DFT results

We ran PBE+D3(BJ) on tin tetrahydride (SnH₄) (space group #50) (remark: doubtful) and found that its lattice parameter a is 4.440 angstrom, its lattice constant b is 8.199 angstrom and its cell parameter along the c axis is 4.374 angstrom.
When ordered W₀.₇₅Mo₀.₂₅O₃ (space group #47) (uniaxial strain ∥ [100]: -1%) is calculated with DFT-PBE, the lattice parameter a is 3.786 angstrom, the lattice constant b is 5.412 angstrom, the cell parameter along the c axis is 10.82 angstrom, the D_calc is 6.287 g/cm3, the mean distance to the closest neighbouring atom is 1.902 angstrom and the shortest bond length from O to its first coordination sphere is 1.893 angstrom.
We ran DFT-PBEsol on CuAu-ordered Al₀.₅Ga₀.₅N (space group #115) (+1% (001) biaxial strain) and found that its lattice parameter a is 3.174 angstrom, its cell parameter along the c axis is 4.374 angstrom, its D_calc is 4.701 g/cm3, its mean distance to the closest neighbouring atom is 1.914 angstrom, its shortest bond length from Al to its first coordination sphere is 1.901 angstrom and its longest Al–X distance (X = first-shell neighbor) is 1.901 angstrom.
When AlB₇N₈ (space group #35) is calculated with PBE+D3(BJ), the lattice parameter a is 5.187 angstrom, the lattice constant b is 12.94 angstrom, the cell parameter along the c axis is 4.479 angstrom, the D_calc is 2.372 g/cm3, the mean distance to the closest neighbouring atom is 1.471 angstrom and the shortest bond length from Al to its first coordination sphere is 1.688 angstrom.
We ran DFT-r2SCAN on TiAlAs (space group #43) (+3.6% (001) biaxial strain) and found that its lattice parameter a is 5.204 angstrom, its lattice constant b is 9.147 angstrom, its cell parameter along the c axis is 8.416 angstrom, its D_calc is 4.967 g/cm3, its mean distance to the closest neighbouring atom is 2.715 angstrom and its shortest bond length from Ti to its first coordination sphere is 2.711 angstrom.
When ordered In₀.₇₅Ga₀.₂₅Se (space group #121) (uniaxial strain ∥ [001]: +0.75%) is calculated with DFT-r2SCAN, the lattice parameter a is 8.116 angstrom, the cell parameter along the c axis is 6.641 angstrom, the D_calc is 5.544 g/cm3, the mean distance to the closest neighbouring atom is 2.684 angstrom, the shortest bond length from Ga to its first coordination sphere is 2.442 angstrom and the longest Ga–X distance (X = first-shell neighbor) is 2.442 angstrom.
When HfSnS₄ (space group #74) (-1.5% (010) biaxial strain) is calculated with DFT-PBE, the lattice parameter a is 7.225 angstrom, the lattice constant b is 7.502 angstrom, the cell parameter along the c axis is 10.47 angstrom, the D_calc is 4.980 g/cm3, the mean distance to the closest neighbouring atom is 2.567 angstrom and the shortest bond length from Sn to its first coordination sphere is 2.589 angstrom.
When CoNiAl₅ (space group #8) is calculated with DFT-PBEsol, the lattice parameter a is 8.712 angstrom, the lattice constant b is 2.776 angstrom, the cell parameter along the c axis is 7.888 angstrom, the D_calc is 4.399 g/cm3, the mean distance to the closest neighbouring atom is 2.497 angstrom and the ∠(a, c) of the conventional cell is 92.35 deg.
We ran DFT-PBE on Ba₃ZrTi₂O₉ (space group #38) (+1% (100) biaxial strain) and found that its lattice parameter a is 12.04 angstrom, its lattice constant b is 5.966 angstrom, its cell parameter along the c axis is 6.021 angstrom, its D_calc is 5.705 g/cm3, its mean distance to the closest neighbouring atom is 2.114 angstrom and its shortest bond length from Ba to its first coordination sphere is 2.782 angstrom.
When LiVC₂O₆ (space group #148) is calculated with PBE+U, the lattice parameter a is 4.690 angstrom and the cell parameter along the c axis is 15.28 angstrom.
We ran DFT-PBEsol on Ti₂CN (space group #166) (+1% (0001) biaxial strain) and found that its lattice parameter a is 3.032 angstrom, its cell parameter along the c axis is 14.65 angstrom, its D_calc is 5.199 g/cm3, its mean distance to the closest neighbouring atom is 2.133 angstrom, its shortest bond length from Ti to its first coordination sphere is 2.131 angstrom and its longest Ti–X distance (X = first-shell neighbor) is 2.138 angstrom.
When NiFe (space group #166) is calculated with DFT-PBEsol, the lattice parameter a is 2.481 angstrom, the cell parameter along the c axis is 12.24 angstrom, the D_calc is 8.748 g/cm3 and the mean distance to the closest neighbouring atom is 2.481 angstrom. In experiments on NiFe (tetrataenite, P4/mmm), the density is 8.28 g/cm³.
When HfZr₄C₂N₃ (space group #8) (-2.4% (001) biaxial strain) is calculated with DFT-PBE, the lattice parameter a is 10.61 angstrom, the lattice constant b is 3.197 angstrom, the cell parameter along the c axis is 8.088 angstrom, the D_calc is 8.434 g/cm3, the mean distance to the closest neighbouring atom is 2.264 angstrom and the shortest bond length from C to its first coordination sphere is 2.245 angstrom.
We ran DFT-PBE on Dy₆Fe₁₆In₆Al (space group #225) and found that its lattice parameter a is 12.64 angstrom.
When Al₅BN₆ (space group #146) (uniaxial strain ∥ [0001]: +1.2%) is calculated with DFT-PBEsol, the lattice parameter a is 5.232 angstrom, the cell parameter along the c axis is 14.70 angstrom, the D_calc is 3.286 g/cm3, the mean distance to the closest neighbouring atom is 1.763 angstrom, the shortest bond length from B to its first coordination sphere is 1.641 angstrom and the longest B–X distance (X = first-shell neighbor) is 1.669 angstrom.
When InBN₂ (space group #59) is calculated with rev-vdW-DF2, the lattice parameter a is 2.860 angstrom, the lattice constant b is 5.655 angstrom, the cell parameter along the c axis is 5.612 angstrom, the D_calc is 5.621 g/cm3 and the mean distance to the closest neighbouring atom is 1.621 angstrom.
We ran DFT-PBE on Zn2CdGa2GeO8 (space group Cm) and found that its lattice parameter a is 17.72 angstrom, its lattice constant b is 3.199 angstrom, its cell parameter along the c axis is 5.804 angstrom, its D_calc is 5.906 g/cm3, its mean distance to the closest neighbouring atom is 1.970 angstrom and its ∠(a, c) of the conventional cell is 94.52 deg.
When NaSn2As2 (space group R-3m) is calculated with DFT-PBEsol, the lattice parameter a is 4.004 angstrom, the cell parameter along the c axis is 27.52 angstrom, the D_calc is 5.350 g/cm3, the mean distance to the closest neighbouring atom is 2.764 angstrom, the shortest bond length from Na to its first coordination sphere is 3.076 angstrom and the longest Na–X distance (X = first-shell neighbor) is 3.076 angstrom. When it is measured, a = 4.004, c = 27.594 Å (trigonal layered, SnAs bilayers, hexagonal setting, powder XRD).
When TiTaNbN3 (space group Imm2) is calculated with DFT-r2SCAN, the lattice parameter a is 3.060 angstrom, the lattice constant b is 4.344 angstrom, the cell parameter along the c axis is 9.339 angstrom, the D_calc is 9.730 g/cm3, the mean distance to the closest neighbouring atom is 2.138 angstrom and the shortest bond length from Ta to its first coordination sphere is 2.166 angstrom.
When manganese(II) selenide (MnSe) (space group #119) (+1% (110) biaxial strain) is calculated with DFT (LDA), the lattice parameter a is 3.965 angstrom, the cell parameter along the c axis is 5.493 angstrom, the D_calc is 5.153 g/cm3, the mean distance to the closest neighbouring atom is 2.411 angstrom, the shortest bond length from Se to its first coordination sphere is 2.411 angstrom and the longest Se–X distance (X = first-shell neighbor) is 2.411 angstrom. Measurements on unstrained MnSe (cubic, Fm-3m) find a density of 5.45 g/cm³ (298 K).
We ran DFT-PBE on AgGaSSe (space group #5) (I212121-type ordering) and found that its lattice parameter a is 8.357 angstrom, its lattice constant b is 10.99 angstrom, its cell parameter along the c axis is 5.823 angstrom, its D_calc is 4.998 g/cm3 and its mean distance to the closest neighbouring atom is 2.427 angstrom.
When GeBi₄Te₇ (space group #164) (-0.5% (0001) biaxial strain) is calculated with rev-vdW-DF2, the lattice parameter a is 4.366 angstrom, the cell parameter along the c axis is 24.08 angstrom, the D_calc is 7.526 g/cm3, the mean distance to the closest neighbouring atom is 3.076 angstrom, the shortest bond length from Ge to its first coordination sphere is 3.014 angstrom and the longest Ge–X distance (X = first-shell neighbor) is 3.014 angstrom. Measurements on unstrained GeBi4Te7 (hexagonal, P-3m1) find a density of 7.61 g/cm³. Measurements on unstrained GeBi4Te7 (trigonal, P-3m1) find a = 4.351 Å.
When Ag4AsF (space group R-3m) is calculated with DFT-PBEsol, the lattice parameter a is 4.753 angstrom, the cell parameter along the c axis is 15.29 angstrom, the D_calc is 8.753 g/cm3 and the mean distance to the closest neighbouring atom is 2.460 angstrom.
When Lu₄CoGe₁₂ (space group #229) is calculated with DFT-PBE, the lattice parameter a is 8.654 angstrom.
We ran DFT-PBE on ordered In₀.₅Ga₁.₅O₃ (space group #8) (uniaxial strain ∥ [001]: -1%) and found that its lattice parameter a is 12.65 angstrom, its lattice constant b is 3.163 angstrom, its cell parameter along the c axis is 6.086 angstrom, its D_calc is 5.908 g/cm3, its mean distance to the closest neighbouring atom is 1.933 angstrom and its shortest bond length from In to its first coordination sphere is 2.018 angstrom.
We ran DFT-PBE on SnCSi₆ (space group #160) (+0.5% (0001) biaxial strain) and found that its lattice parameter a is 7.559 angstrom, its cell parameter along the c axis is 9.317 angstrom, its D_calc is 3.233 g/cm3, its mean distance to the closest neighbouring atom is 2.182 angstrom, its shortest bond length from C to its first coordination sphere is 2.031 angstrom and its longest C–X distance (X = first-shell neighbor) is 2.031 angstrom.
When Bi₃Se₄ (space group #166) is calculated with PBE+D3(BJ), the lattice parameter a is 4.323 angstrom, the cell parameter along the c axis is 36.73 angstrom, the D_calc is 7.901 g/cm3, the mean distance to the closest neighbouring atom is 2.913 angstrom, the shortest bond length from Bi to its first coordination sphere is 2.867 angstrom and the longest Bi–X distance (X = first-shell neighbor) is 3.147 angstrom. As measured, it has a = 4.29, c = 41.1 Å.
We ran DFT-PBEsol on tetragonal BaTiO3 (space group P4mm) (+1% biaxial strain in the (001) plane) and found that its lattice parameter a is 3.999 angstrom, its cell parameter along the c axis is 3.991 angstrom, its D_calc is 6.068 g/cm3, its mean distance to the closest neighbouring atom is 2.101 angstrom, its shortest bond length from Ti to its first coordination sphere is 1.859 angstrom and its longest Ti–X distance (X = first-shell neighbor) is 2.132 angstrom. As measured, unstrained BaTiO3 (tetragonal, P4mm) has a = 3.995, c = 4.034 Å (298 K) and a density of 6.06 g/cm³ (single crystal, 299 K).
When Pt₃PdZn₄ (space group #25) (+1.5% (001) biaxial strain) is calculated with DFT-PBEsol, the lattice parameter a is 3.878 angstrom, the lattice constant b is 4.009 angstrom, the cell parameter along the c axis is 7.326 angstrom, the D_calc is 13.90 g/cm3, the mean distance to the closest neighbouring atom is 2.608 angstrom and the shortest bond length from Pd to its first coordination sphere is 2.591 angstrom.
When cubic potassium hexachlorotellurate is calculated with DFT-PBEsol, the lattice parameter a is 10.08 angstrom, the D_calc is 2.715 g/cm3 and the mean distance to the closest neighbouring atom is 2.762 angstrom. Experiment gives it a = 10.16 Å (K2PtCl6 type (J1_1)). Experiment gives K2TeCl6 (phase not stated) a density of 2.645 g/cm³.
We ran DFT-PBE on Co₃Pd₂Ni₃ (space group #6) (+1% (001) biaxial strain) and found that its lattice parameter a is 4.531 angstrom, its lattice constant b is 2.628 angstrom, its cell parameter along the c axis is 8.290 angstrom, its D_calc is 9.517 g/cm3, its mean distance to the closest neighbouring atom is 2.500 angstrom and its shortest bond length from Ni to its first coordination sphere is 2.449 angstrom.
When wurtzite cadmium selenide (space group #186) (uniaxial strain ∥ [0001]: +1%) is calculated with DFT-PBE, the lattice parameter a is 4.375 angstrom, the cell parameter along the c axis is 7.232 angstrom, the D_calc is 5.303 g/cm3, the mean distance to the closest neighbouring atom is 2.687 angstrom, the shortest bond length from Se to its first coordination sphere is 2.687 angstrom and the longest Se–X distance (X = first-shell neighbor) is 2.699 angstrom. As measured, unstrained CdSe (cadmoselite, wurtzite type, P63mc) has a density of 5.66 g/cm³ (X-ray density). As measured, unstrained CdSe (hexagonal, P63mc) has a = 4.299, c = 7.01 Å.